Calculated properties

| formula | symmetry | case | method | remark | result | experiment |
|---|---|---|---|---|---|---|
| CdZn$_3$Se$_3$Te | Ima2, #46 | - | r²SCAN | - | CBM effective mass 0.11 mₑ | - |
| CsTlTaCl$_6$ | P3m1, #156 | under biaxial strain of +3% in the (0001) plane | r²SCAN | - | volume per atom 31 A^3/atom | - |
| BaMn$_2$Al$_2$ | I4/mmm, #139 | fixed BaMn$_2$Sn$_2$ cell | GGA-PBEsol | - | average nearest-neighbour interatomic distance 2.860 Å; average Al-site bond length (5 nearest neighbors) 2.745 Å | - |
| Ca$_4$PS$_2$Cl | I4/mmm, #139 | - | GGA-PBEsol | - | harmonic average of the effective mass of holes over crystal directions 0.542 mₑ; arithmetic mean of the Voigt and Reuss shear moduli 35.97 GPa; isotropic Young's modulus in the Voigt–Reuss–Hill (VRH) scheme 87.96 GPa; elastic stiffness c11 129.0 GPa; elastic stiffness c12 20.55 GPa | - |
| In$_6$N$_4$PAs | P3m1, #156 | under biaxial strain of +2% in the (0001) plane | mBEEF | - | volume per atom 20 A^3/atom | - |
| fluorite-type PbO$_2$ | - | 1.5 GPa | HSE | - | average DOS within approximately ±0.2 eV of the Fermi level 0.147 states/eV per atom | - |
| Ga$_2$Al$_4$N$_3$As$_3$ | Cm, #8 | +2% uniaxial strain parallel to [010] | r²SCAN | - | average DOS within approximately ±0.4 eV of the Fermi level 0.065 states/eV per atom; strain energy 2.457 meV atom⁻¹; uniaxial stress σ (positive in tension) 2.553 GPa | - |
| LuCoGaO$_4$ | Cm, #8 | 6 GPa | GGA-PBEsol | - | net spin moment 0.0 μB per atom | - |
| VIr3 | I4/mmm | - | PET-OMat-S (machine-learned potential) | - | volume per atom 14 A^3/atom | VIr3 (Pm-3m): volume = 13.85 Å³/atom (diffraction) |
| Fe4CoPd2Ni | I4/mmm | +2.4% biaxial strain in the (001) plane | GGA-PBEsol | - | average DOS within approximately ±0.2 eV of the Fermi level 0.817 states/eV per atom; spin polarisation in the vicinity of the Fermi level -62.90 %; maximum spin magnetic moment on a single atom 2.764 μ_B; magnetocrystalline anisotropy energy (positive for an easy axis) -0.003 meV atom⁻¹; K$_u$ -0.035 MJ/m³; orbital magnetic moment μ$_L$ of the most magnetic species 0.059 μ_B | - |
| Sn$_4$B$_2$TeSe | P-6m2, #187 | fixed Sn$_4$C$_2$TeSe cell | r²SCAN | - | average DOS within approximately ±0.2 eV of the Fermi level 0.323 states/eV per atom | - |
| UFeSn | P-62m, #189 | - | TM | doubtful | volume per atom 19 A^3/atom | - |
| Hg$_4$Zn$_2$S$_3$Te$_3$ | P3m1, #156 | 3 GPa | GGA-PBEsol | - | calculated VBM–CBM gap 0.0 eV | - |
| MgZn$_2$O$_3$ | P3m1, #156 | - | MACE-MPA-0+D3(BJ) (machine-learned potential) | - | heat of formation -2.0 eV/atom | - |
| CsRbCaH$_4$ | Cmcm, #63 | - | AM05 | - | θ$_D$ from elastic constants 240.9 K | - |
| La2NiHfO6 | R-3 | - | HSE | not the ground state | density 7.831 g/cc; average nearest-neighbour interatomic distance 2.125 Å; lattice parameter a 5.731 Å; c-axis length 13.66 Å; average Hf-site bond length (6 nearest neighbors) 2.063 Å | - |
| ScGaN$_2$ | P-3m1, #164 | fixed InGaN$_2$ cell | M05 | - | calculated VBM–CBM gap 2.3 eV | - |
| Au$_4$Ag$_2$Cd$_3$ | C2/m, #12 | - | GGA-PBEsol | without LO-TO splitting | maximum zone-center phonon frequency (no LO-TO splitting) 162 cm^-1 | - |
| Zr2Sn2S5Se3 | P3m1 | at 2 GPa | TPSSh | - | calculated smallest direct gap 1.870 eV | - |
| Ca$_2$GdIn$_9$ | I4/mmm, #139 | - | rVV10+U | - | net spin moment 0.6 μB per atom | - |
| Li6PO5Cl | F-43m | - | BEEF-vdW | - | CBM effective mass 0.59 mₑ | - |
| W2CrMn | Fm-3m | on the lattice of Nb2CrMn | r²SCAN | - | average DOS within approximately ±0.2 eV of the Fermi level 0.766 states/eV per atom; mean magnitude of the group velocity on the Fermi surface 3.666 10⁵ m/s; spin polarisation in the vicinity of the Fermi level 53.34 %; arithmetic mean of the Voigt and Reuss shear moduli 88.86 GPa; isotropic Young's modulus in the Voigt–Reuss–Hill (VRH) scheme 229.8 GPa; elastic stiffness c11 296.1 GPa | - |
| S | P21/c | -3.6% uniaxial strain along [001] | r²SCAN+D3(BJ) | - | volume per atom 25 A^3/atom | unstrained S (Fddd): volume = 26.15 Å³/atom (293 K, diffraction) |
| MgAuSb | F-43m, #216 | under biaxial strain of +2% in the (001) plane | r²SCAN | - | frequency of the lowest Γ-point optical mode (negative values denote imaginary frequencies) 113.6 cm^-1 | - |